When monoclinic cobalt monogermanide(100) surface (space group #12) (t$_{film}$ = 11.4 Å) is calculated with PBEsol, the density of states within about 0.2 eV of the Fermi level is 0.750 states/eV per atom. When SnC$_{2}$Si$_{5}$ (space group #38) is calculated with PBE, the volume is 16 Å³ per atom. When CoCu(11$\bar{2}$0) surface (space group #187) (t$_{film}$ = 4.9 Å) is calculated with PBE, the density of states within about 0.2 eV of the Fermi level is 1.067 states/eV per atom and the largest spin moment on one atom is 1.803 μB. We ran PBE on the (11-20) surface of TaNbC2 (space group R-3m) (7.9 Å film) and found that its surface energy is 3.2 J/m². We ran PBEsol on the (0001) facet of low quartz (silica) (t$_{film}$ = 11.0 Å) and found that its electron affinity is 4.7 eV. When SiO2 (amorphous) is measured, the electron affinity is 0.9 eV (298 K). We ran AM05 on a (10$\bar{1}$0)-cut slab of SnCu (with a thickness of about 7 Å) and found that its work function is 4.1 eV. We ran r2SCAN+D3(BJ) on a nanosheet of 1T-SnSSe (2-layer) (remark: doubtful) and found that its electron affinity is 5.1 eV. When Hf2ZrTiN4 (space group P2/m) is calculated with WC, the density of states within about 0.4 eV of the Fermi level is 0.366 states/eV per atom. We ran PBE on the (0001) surface of hcp Ni (space group P63/mmc) (4.1 Å film) and found that its mean distance to the nearest neighbour is 2.444 Å, its distance between the film's outermost nuclei is 1.980 Å and its shortest distance between two atoms is 2.444 Å. We ran PBEsol on thortveitite-type indium disilicate and found that its mean electronic relative permittivity is 3.469 and its long-wavelength refractive index (mean over directions) is 1.863. When the (11-20) surface of InGaAl2P4 (space group R3m) (3.9 Å film) is calculated with r2SCAN, the ionization energy is 6.0 eV. When SnGe$_{4}$Si (space group #156) is calculated with PBE, the formation energy is 0.1 eV per atom. When a neutral Al vacancy in ScAlN2 (space group P-4m2) (32-atom cell) is calculated with PBE, the net spin moment of the cell is 3 μB and the largest spin moment on one atom is 0.195 μB. When α-quartz GeO2 (space group P3221) is calculated with PBE0@PBE, the calculated smallest direct gap is 6.212 eV. As measured, GeO2 (P3221) has a band gap of 6.6 eV (hexagonal, quartz type). We ran PBE on a (11$\bar{2}$0)-cut slab of CrNiTe$_{2}$ (with a thickness of about 8 Å) and found that its work function is 4.6 eV. We ran PBE on Bi2Te3-type indium(III) telluride(11$\bar{2}$0) surface (t$_{film}$ = 4.3 Å) and found that its electron affinity is 4.3 eV. When an iron-on-silicon substitution (site 2 of 2) in HfZrSi$_{2}$O$_{8}$ (space group #119) (dopant: Fe, 25%) is calculated with LAK (remark: doubtful), the calculated widest gap near the Fermi level is 1.645 eV. When Pb$_{2}$Si$_{3}$Ge (space group #187) is calculated with PBEsol (remark: doubtful: it includes the strain energy of another functional's geometry), the energy of mixing from PbGe2 and PbSi2 in the P-6m2 structure is 15.23 meV/atom. We ran PBEsol on the (11-20) surface of Ga2PAs (space group P3m1) (7.8 Å film) and found that its surface energy is 0.7 J/m². We ran PBE on a lanthanum-on-magnesium substitution (site 2 of 2) in MgZnO$_{2}$ (space group #156) (dopant: La, 12.5%) and found that its lattice constant a is 3.373 Å, its lattice constant c is 10.52 Å, its mean distance from the doped site to its 4 nearest neighbours is 2.253 Å and its change in volume per atom is 5.612 %. When lacunar spinel V$_{4}$GaS$_{8}$ (space group #216) is calculated with r2SCAN, the density of states within about 0.4 eV of the Fermi level is 0.215 states/eV per atom, the spin polarisation near the Fermi level is -59.07 % and the largest spin moment on one atom is 1.297 μB. As measured, V4GaS8 (rhombohedral lacunar spinel, R3m) has an ordered moment of 0.22 μB (for V, 1.5 K, powder neutron diffraction). We ran WC on D022-TiGa$_{3}$ and found that its density of states within about 0.2 eV of the Fermi level is 0.362 states/eV per atom and its mean Fermi velocity is 5.497 10⁵ m/s. When CuPt-ordered GaAlAs$_{2}$(11$\bar{2}$0) surface (t$_{film}$ = 8.0 Å) is calculated with BLYP, the electron affinity is 3.6 eV. When Hf$_{5}$ZrC$_{2}$N$_{4}$ (space group #65) is calculated with PBE, the volume is 12 Å³ per atom.